Simulation summary

HfTi₃Si₂Ge₂ (Pm, No. 6), ε_[100] = -2.4%, uniaxial by DFT (PBE) → longest Ti–neighbour distance in the first coordination sphere 2.926 Å, average transverse strain 0.604 %
molybdenum diboride (P6₃/mmc, No. 194) by PET-MAD-S 1.6 (machine-learned potential) → cell volume per atom 9.1 Å³/atom; vs experiment: MoB2 (P6/mmm): volume 8.14 Å³/atom (diffraction)
YAl₃O₆ (C2/m, No. 12), -3.6% (001) biaxial strain by r2SCAN meta-GGA → mean in-plane stress σ∥ (positive = tensile) -14.12 GPa
zinc-blende silicon carbide, +1.5% (110) biaxial strain by HSE06@PBE → computed energy band gap 2.16 eV; vs experiment: unstrained SiC (3C, F-43m): band gap 2.2 eV (bulk)
hexagonal boron nitride, ε_[1-100] = +3%, uniaxial by GW (G0W0@PBE) → computed minimum direct band gap 4.958 eV; vs experiment: BN (hexagonal layered, P63/mmc): smallest direct gap 6.36 eV (film, 300 K, photocurrent excitation spectroscopy)
AlGaO₃ (R3c, No. 161), +1% (11-20) biaxial strain by HSE06@PBE → computed energy band gap 5.54 eV; vs experiment: AlGaO3 (alloy, R-3c): band gap 6.45 eV (film, XPS energy-loss onset)
Zr5CN4 (R-3m) by DFT (PBE) → DOS within ~0.2 eV of EF 0.337 states/eV per atom
GeSe, sheet, +1.5% biaxial strain in its plane by PW91 → electron effective mass 0.23 m_e
spinel tricobalt tetroxide by DFT (PBE) → cell volume per atom 9.5 Å³/atom; vs experiment: volume 9.37 Å³/atom (diffraction)
ordered Ga₀.₂₅Al₀.₇₅N (P3m1, No. 156) by DFT-LDA → lattice parameter a 3.109 Å, unit-cell parameter c 10.02 Å, calculated density 4.093 g/cm3, mean NN distance 1.890 Å, shortest bond length from Al to its first coordination sphere 1.885 Å, longest Al–neighbour distance in the first coordination sphere 1.890 Å
SrMg2Bi2 (P-3m1) by DFT (PBEsol) → C33 60.67 GPa, C44 25.93 GPa, Poisson's ratio (Voigt–Reuss–Hill average) 0.234, polycrystalline P-wave velocity 3.400 km s⁻¹, isotropic aggregate VS 2.003 km s⁻¹, Debye temperature ΘD from the average sound velocity 209.6 K
AgTlTe₂ (I-4m2, No. 119) by DFT (PBEsol) → cell volume per atom 28.1 Å³/atom; vs experiment: volume 29.23 Å³/atom (diffraction)
germanium difluoride (P2₁2₁2₁, No. 19) by DFT (PBE) → computed minimum direct band gap 4.382 eV
Pb₂HfTiO₆ (R3m, No. 160) by DFT (PBE) → direction-averaged hole mass mh (harmonic mean) 0.592 m_e
lutetium fluoride (P-3m1, No. 164), under an applied pressure of 12 GPa by DFT (PBEsol) (remark: without LO-TO splitting) → highest Γ-point phonon frequency 532 1/cm; vs experiment: LuF3 (Pnma) at ambient pressure: highest zone-centre phonon 528 cm⁻¹ (295 K, polarized Raman)
orthorhombic zirconium ruthenium phosphide by r2SCAN meta-GGA → DOS within ~0.4 eV of EF 0.515 states/eV per atom
HfTaSe₄, sheet, +3% in-plane biaxial strain by PET-OMat-S (machine-learned potential) → strain-induced change in total energy 16.48 meV/atom, mean normal membrane stress (tension positive) 2.176 N/m
titanium(III) oxide (R-3c, No. 167) by PET-OMAD-S (machine-learned potential) → cell volume per atom 10.2 Å³/atom; vs experiment: volume 10.53 Å³/atom (diffraction)
Y₂CuO₄ (I4/mmm, No. 139) by MACE-MPA-0 (machine-learned potential) → cell volume per atom 12.7 Å³/atom
Mo₂PtAg (Pmm2, No. 25), ε_[010] = -3.6%, uniaxial by revPBE → DOS within ~0.2 eV of EF 0.541 states/eV per atom
hexagonal lithium zinc antimonide (P6₃mc, No. 186), under an applied pressure of 1.5 GPa by r2SCAN+rVV10 (remark: doubtful) → electron effective mass 0.32 m_e
PdCrO₂ (R-3m, No. 166) by DFT-LDA (remark: not the ground state) → Fermi-surface average of vF 2.048 10⁵ m/s, maximum spin magnetic moment on a single atom 2.565 μ_B; vs experiment: ordered moment 2.2 μB (delafossite, single crystal, for Cr, 2 K, single-crystal neutron diffraction)
CoFe (P-6m2) by r2SCAN meta-GGA → C13 170.4 GPa, C33 595.0 GPa, C44 116.5 GPa, Poisson's ratio (Voigt–Reuss–Hill average) 0.284, polycrystalline P-wave velocity 7.337 km s⁻¹, isotropic aggregate VS 4.026 km s⁻¹
diamond cubic silicon (Fd-3m, No. 227) by GW (G0W0@PBE) → computed energy band gap 1.12 eV; vs experiment: band gap 1.12 eV (diamond structure)
TiMoSi4 (Amm2), +2.4% biaxial strain in the (100) plane, other dimensions held by SCAN → DOS within ~0.2 eV of EF 0.551 states/eV per atom
HfSSe, sheet by DFT-LDA (remark: doubtful) → ionisation energy 5.77 eV
H₂SeO₄ (P2₁2₁2₁, No. 19), ε_[010] = +0.5%, uniaxial by r2SCAN+D3(BJ) → longest O–neighbour distance in the first coordination sphere 1.624 Å, average transverse strain -0.079 %
Cd₃SSeTe (I4mm, No. 107) by PET-OMat-S (machine-learned potential) (remark: without LO-TO splitting) → highest Γ-point phonon frequency 223 1/cm
SnGe3Te4 (C2/m), +0.8% uniaxial strain along [001] by DFT (PBEsol) → lattice parameter a 14.02 Å, unit cell dimension b 4.227 Å, unit-cell parameter c 7.409 Å, calculated density 6.513 g/cm3, mean NN distance 2.952 Å, shortest bond length from Ge to its first coordination sphere 2.924 Å
Cd₂AsI (R3m, No. 160) by PET-OMat-S (machine-learned potential) → isotropic shear modulus μ (Hill approximation) 7.51 GPa, Hill-averaged Young's modulus 19.73 GPa, C11 53.27 GPa, C12 25.67 GPa, C13 5.32 GPa, C33 16.17 GPa
cubic Ba2BiTaO6 (Fm-3m), +3% uniaxial strain along [111] by DFT (PBE) → cell volume per atom 16.6 Å³/atom
InSc5N6 (P-6m2) by DFT (PBEsol) → lowest optical phonon frequency at Γ (imaginary shown as negative) 106.6 1/cm